Formula; Symmetry; System; Functional; Remark; Result; experimental value
V5S8; C2/m; -; DFT-HSE06; -; "DOS within ~0.4 eV of EF 0.127 states/eV per atom; spin polarization near the Fermi level -5.57 %; largest local spin magnetic moment μ_spin 1.798 μ_B"; ordered moment 1.5 μB (for V, neutron diffraction)
Bi2Se3; R-3c; (0001) surface, 13.0 Å film; DFT-HSE06; -; ionization energy 5.1 eV; -
Ta4Mo3; R-3m; -; DFT-r2SCAN; -; DOS within ~0.4 eV of EF 0.768 states/eV per atom; -
LaYAl2; P4/mmm; -; DFT-HSE06; -; DOS within ~0.4 eV of EF 0.348 states/eV per atom; -
Pt2AgSe4; I41/amd; -; GFN1-xTB (tight binding); -; DOS within ~0.4 eV of EF 0.491 states/eV per atom; -
Ru5CoAl6; P4/mmm; neutral antisite Co on the Ru sublattice (Co_{Ru}) (site 2 of 3), periodic cell with 24 atoms; DFT-PBEsol; -; DOS within ~0.4 eV of EF 0.699 states/eV per atom; -
CuZrF6; C2/m; (001) facet, 12.4 Å thick layer; DFT-r2SCAN; -; conduction band minimum below the vacuum level 7.2 eV; -
MgCdZn2Se3S; Cm; -; DFT-HSE06; -; theoretical bandgap energy 2.3 eV; -
CoNi7; P-6m2; neutral vacancy on the Ni sublattice (V_{Ni}) (site 2 of 3), periodic cell with 24 atoms; AM05; -; "DOS within ~0.4 eV of EF 1.520 states/eV per atom; spin polarization near the Fermi level -69.21 %; cell spin magnetic moment 18.02 μ_B; largest local spin magnetic moment μ_spin 1.783 μ_B"; -
ZrCoSi; Pnma; Hf substituting for Zr, 1 in 8; BEEF-vdW; -; DOS within ~0.4 eV of EF 0.716 states/eV per atom; -
Co2Ge; P4/nmm; -; DFT-r2SCAN; -; "DOS within ~0.4 eV of EF 0.785 states/eV per atom; spin polarization near the Fermi level -55.35 %; largest local spin magnetic moment μ_spin 1.324 μ_B"; -
Cs2V5O13; I4mm; neutral vacancy on the O sublattice (v_{O}) (site 1 of 4), periodic cell with 40 atoms; r²SCAN+rVV10; -; "cell spin magnetic moment 3.998 μ_B; largest local spin magnetic moment μ_spin 1.683 μ_B"; -
SrTiPd6; P4/mmm; neutral Pd vacancy (next to 8 Pd and 4 Sr), 32-atom cell, from the pure elements; DFT-r2SCAN; -; ΔEf 0.5 eV; -
Sr2IrPdO6; P-1; neutral vacancy on the Sr sublattice (V_{Sr}), vs. pure elements, 30 atoms/cell; vdW-DF-cx; doubtful: it includes the strain energy of another functional's geometry; ΔEf 7.9 eV; -
Rh2PdSn; I4/mmm; -; mBEEF; -; "DOS within ~0.2 eV of EF 1.254 states/eV per atom; average vF 2.776 10⁵ m/s"; -
Nb3W3Mo; Cm; -; BEEF-vdW; -; DOS within ~0.4 eV of EF 0.631 states/eV per atom; -
Rb2AuCl; R-3m; Se-on-Cl substitution (Se_{Cl}), 1 out of 7; r²SCAN+D4; -; "cell spin magnetic moment 1 μ_B; largest local spin magnetic moment μ_spin 0.813 μ_B"; -
V4Mn3Mo; Im-3m; -; LDA (VWN); doubtful: it includes the strain energy of another functional's geometry; E_mix (ref. VMo and VMn, both Pm-3m) 216.8 meV atom⁻¹; -
RuRh3Al4; Pmmm; neutral vacancy on the Ru sublattice (V_{Ru}), vs. pure elements, 32 atoms/cell; rev-vdW-DF2; doubtful: it includes the strain energy of another functional's geometry; ΔEf 1.9 eV; -
Sc6RuP2; P-62m; (10-10) facet, 12.4 Å thick layer; DFT (LDA); -; DOS within ~0.2 eV of EF 1.016 states/eV per atom; -
InScO3; R3m; (11-20) facet, 3.4 Å thick layer; DFT-HSE06; -; theoretical minimum direct energy gap 3.570 eV; -
Ta3V2C5; -; (100) film, roughly 9 Å in thickness, a {211} face of the cubic parent, outermost tantalum substituted with tungsten; DFT-PBEsol; -; vacuum work function 4.6 eV; -
Na3ScF6; P21/c; -; DFT-r2SCAN; -; ΔHf -3.5 eV/atom; -
Sr2Sc4S5O3; Amm2; -; MACE-MPA-0 (machine-learned potential); -; volume 19 Å^3/atom; -